{"compound": "In9SnBi2", "space_group": "P4/mmm", "system": "+0.5% biaxial strain in the (001) plane", "method": "r²SCAN", "theoretical band gap [eV]": 0.0}
{"compound": "GeCl3", "space_group": "R-3", "method": "rev-vdW-DF2", "remark": "doubtful", "hole mass (harmonic mean over directions) [m_e]": 2.369}
{"compound": "NbW3S7Se", "space_group": "P3m1, no. 156", "system": "at a pressure of 4 GPa", "method": "optB88-vdW", "theoretical band gap [eV]": 0.0}
{"compound": "HfO2", "space_group": "P42/nmc", "system": "-0.8% uniaxial strain along [110]", "method": "GLLB-SC", "mean electron effective mass [m_e]": 0.98}
{"compound": "dimorphite (As4S3)", "space_group": "Pnma, no. 62", "system": "(001) plane strained biaxially by -0.5%", "method": "rev-vdW-DF2", "volume [Å³/atom]": 26, "expt.": "unstrained As4S3 (Pnma): volume 26.08 Å³/atom (diffraction)"}
{"compound": "ordered Mg0.75Zn0.25Se0.75Te0.25", "space_group": "Pm, no. 6", "method": "GGA-PBEsol", "volume [Å³/atom]": 27}
{"compound": "NiTiO3", "space_group": "R32", "system": "R32 order with 88% unlike pairs", "method": "HSE", "remark": "not the ground state", "theoretical band gap [eV]": 3.0}
{"compound": "MgTaNi2", "space_group": "P4/mmm, no. 123", "method": "GGA-PBEsol", "elastic Debye temperature [K]": 329.5}